Calculated properties

formula & symmetry & method & cell volume per atom [A^3/atom] & measured \\
\hline
Ni & I4/mmm & SevenNet-l3i5 (machine-learned potential) & 11 & Ni (Fm-3m): volume 10.94 Å³/atom (293 K, diffraction) \\
Sc$_2$YAlN$_4$ & Cm & PET-OMat-S (machine-learned potential) & 12 & - \\